First-principles data

## SrZnSb2 (space group Pnma)
r2SCAN+rVV10 results
net magnetic moment μ: 0.00 Bohr magnetons per atom

## Fe<sub>2</sub>(NH<sub>3</sub>)<sub>2</sub>Se<sub>3</sub> (space group R32)
r²SCAN results
net magnetic moment μ: 0.00 Bohr magnetons per atom

## chromium dihydride (CrH<sub>2</sub>) (space group Pnnm)
r²SCAN results
maximum spin polarization of the current over all directions: 43 %
largest altermagnetic splitting between spin-up and spin-down bands: 1.28 eV
mean altermagnetic spin-splitting energy ⟨ΔE⟩: 0.216 eV
energy by which the lowest altermagnetic ordering is favored over its best non-AM competitor: 21.7 meV per magnetic atom

## FeCrI<sub>2</sub>F<sub>2</sub> (space group Pmna)
r2SCAN+U results
formation energy: -1.51 eV per atom

## TiVO<sub>4</sub> (space group Pca2<sub>1</sub>)
r2SCAN+U results
cell volume per atom: 9.1 Å³/atom

## Cs<sub>6</sub>InSb<sub>3</sub> (space group P2<sub>1</sub>/m)
PBE results
calculated band gap: 0.51 eV

## Sr<sub>4</sub>ZnCrO<sub>4</sub>(CO<sub>3</sub>)<sub>2</sub> (space group C2)
r2SCAN+U+rVV10 results
cell volume per atom: 12.9 Å³/atom

## BaMn<sub>2</sub>O<sub>3</sub> (space group Immm)
r²SCAN results
largest atomic magnetic moment: 3.91 Bohr magnetons
magnetization: 0.00 T
FM stabilisation energy against the most favourable competing order: -129.9 meV per magnetic atom
measured: ordered moment 4.7 μB (for Mn, roughly, at 3 K, by neutron diffraction, on a powder)